DFT results

Crystal  Space group  Case  Functional  Remark  Result  experiment
LuP5Y4  No. 87  -  vdW-DF2  -  density of states N(E) averaged over approximately EF ± 0.2 eV 0.095 states/eV per atom  -
In2STe2  No. 166  -  rev-vdW-DF2  -  density of states N(E) averaged over approximately EF ± 0.2 eV 0.405 states/eV per atom  -
Ge2Mn6P  No. 189  FM  AM05  -  density of states N(E) averaged over approximately EF ± 0.2 eV 0.865 states/eV per atom; spin polarisation in the vicinity of the Fermi level 64.13 %; max. atomic spin moment ms 2.629 Bohr magnetons  -
Au5Ta  No. 123  -0.75% uniaxial deformation along [100]  r²SCAN  -  density of states N(E) averaged over approximately EF ± 0.2 eV 0.429 states/eV per atom; E_strain 0.384 meV atom⁻¹; uniaxial stress (tension positive) -0.787 GPa  -
MoNbS4  No. 160  at 3 gigapascals  r2SCAN+D3(BJ)  doubtful: the average over energy may be far from the value at the Fermi level itself, and can even change the other way  density of states N(E) averaged over approximately EF ± 0.2 eV 0.421 states/eV per atom  -
Au4W  No. 87  +1% uniaxial deformation along [100]  DFT-LDA  doubtful: the average over energy may be far from the value at the Fermi level itself, and can even change the other way  density of states N(E) averaged over approximately EF ± 0.2 eV 0.988 states/eV per atom  -
hcp Cu  P63/mmc  -  MN15-L  -  density of states N(E) averaged over approximately EF ± 0.2 eV 0.302 states/eV per atom; mean magnitude of the group velocity on the Fermi surface 10.57 10⁵ m/s  -
Co2MnPt  No. 47  -  SOGGA  not the ground state  density of states N(E) averaged over approximately EF ± 0.2 eV 1.573 states/eV per atom; mean magnitude of the group velocity on the Fermi surface 2.183 10⁵ m/s; spin polarisation in the vicinity of the Fermi level 3.04 %; max. atomic spin moment ms 1.422 Bohr magnetons; orbital moment of the most magnetic element 0.002 Bohr magnetons  -
AlFe6Ge  No. 187  nonmagnetic calculation  optB88-vdW  -  density of states N(E) averaged over approximately EF ± 0.2 eV 2.397 states/eV per atom  -
SiV7  No. 139  -  DFT-LDA  -  density of states N(E) averaged over approximately EF ± 0.2 eV 1.335 states/eV per atom  -
NbS4Te2W2  No. 156  -  HSE06+D3(BJ)  -  density of states N(E) averaged over approximately EF ± 0.2 eV 0.273 states/eV per atom  -
NPY2  No. 129  at 2 gigapascals  TM  -  density of states N(E) averaged over approximately EF ± 0.2 eV 0.094 states/eV per atom  -
InNiSn  No. 160  -  GGA-PBEsol  -  density of states N(E) averaged over approximately EF ± 0.2 eV 0.590 states/eV per atom; mean magnitude of the group velocity on the Fermi surface 6.160 10⁵ m/s  -
Mn2CoPd  P4/mmm  -  r²SCAN  -  density of states N(E) averaged over approximately EF ± 0.2 eV 0.605 states/eV per atom; spin polarisation in the vicinity of the Fermi level -50.65 %; max. atomic spin moment ms 3.760 Bohr magnetons  -
AsMnRh  No. 189  magnetic configuration: parallel  AM05  -  density of states N(E) averaged over approximately EF ± 0.2 eV 0.488 states/eV per atom; spin polarisation in the vicinity of the Fermi level -68.77 %; max. atomic spin moment ms 3.220 Bohr magnetons  AsMnRh (P-62m): ordered moment 3.55 μB (for Mn, roughly, at 6 K, by neutron diffraction)
As4BGa4N  No. 44  -  SCAN+rVV10  -  density of states N(E) averaged over approximately EF ± 0.2 eV 0.085 states/eV per atom  -
In5Ni2Zr  No. 139  +0.5% (001) biaxial strain  LAK  -  density of states N(E) averaged over approximately EF ± 0.2 eV 0.363 states/eV per atom  -
Al3NiS6  No. 148  -  GGA-PBEsol  -  density of states N(E) averaged over approximately EF ± 0.2 eV 0.386 states/eV per atom; spin polarisation in the vicinity of the Fermi level 50.58 %; max. atomic spin moment ms 0.552 Bohr magnetons  -
TmMn2Ge2  I4/mmm  -  HSE03  -  density of states N(E) averaged over approximately EF ± 0.2 eV 0.407 states/eV per atom; spin polarisation in the vicinity of the Fermi level -30.43 %; max. atomic spin moment ms 3.579 Bohr magnetons  ordered moment 6.63 μB (polycrystal, for Tm, 2 K, neutron powder diffraction)
CdCoSc3  No. 194  -  HSE  -  density of states N(E) averaged over approximately EF ± 0.2 eV 0.723 states/eV per atom  -
MnNbO3  No. 148  -  r²SCAN  -  density of states N(E) averaged over approximately EF ± 0.2 eV 0.267 states/eV per atom; spin polarisation in the vicinity of the Fermi level -99.54 %; max. atomic spin moment ms 4.372 Bohr magnetons  -
CuSbTe  No. 31  -  GGA-PBEsol  -  density of states N(E) averaged over approximately EF ± 0.2 eV 0.384 states/eV per atom  -
UNi2In  Fm-3m  +1.2% biaxial strain in the (001) plane  r2SCAN+rVV10  -  density of states N(E) averaged over approximately EF ± 0.2 eV 1.399 states/eV per atom; mean magnitude of the group velocity on the Fermi surface 1.932 10⁵ m/s; E_strain 3.774 meV atom⁻¹; average in-plane normal stress (+ tensile, − compressive) 3.030 GPa  -
CGeY2  No. 194  -  r²SCAN  -  density of states N(E) averaged over approximately EF ± 0.2 eV 0.194 states/eV per atom; G_Hill 59.37 GPa; VRH Young's modulus 145.6 GPa; elastic modulus C11 164.9 GPa; elastic modulus C12 55.74 GPa; elastic modulus C13 41.67 GPa  -
Mo3Nb3W  No. 42  -2.25% strain along the [010] axis, no transverse cell relaxation  r²SCAN  -  density of states N(E) averaged over approximately EF ± 0.2 eV 0.559 states/eV per atom; E_strain 10.30 meV atom⁻¹; uniaxial stress (tension positive) -8.721 GPa  -
In2Cu2BiSb  P-4m2  at 1 GPa  optB88-vdW  doubtful: the k-mesh, or the interpolation on it, may be too coarse  density of states N(E) averaged over approximately EF ± 0.2 eV 0.518 states/eV per atom  -
AlHfN4Ti2  No. 10  -  optPBE-vdW  -  density of states N(E) averaged over approximately EF ± 0.2 eV 0.394 states/eV per atom  -
1T-palladium diselenide  -  +2.4% strain along the [0001] axis, no transverse cell relaxation  revTPSS  -  density of states N(E) averaged over approximately EF ± 0.2 eV 0.400 states/eV per atom; mean magnitude of the group velocity on the Fermi surface 5.182 10⁵ m/s; E_strain 1.672 meV atom⁻¹; uniaxial stress (tension positive) 1.260 GPa  -
Hf2IrSi2  No. 12  at 8 gigapascals  r2SCAN+rVV10  -  density of states N(E) averaged over approximately EF ± 0.2 eV 0.414 states/eV per atom  -
Ag2AlTi3  No. 123  -  TM  -  density of states N(E) averaged over approximately EF ± 0.2 eV 1.147 states/eV per atom  -
Ga3SnSr2Zn4  No. 115  at 2 gigapascals  GGA-PBEsol  -  density of states N(E) averaged over approximately EF ± 0.2 eV 0.334 states/eV per atom  -
Ca3Y  No. 65  at 4 gigapascals  TPSS  -  density of states N(E) averaged over approximately EF ± 0.2 eV 1.668 states/eV per atom; mean magnitude of the group velocity on the Fermi surface 1.631 10⁵ m/s  -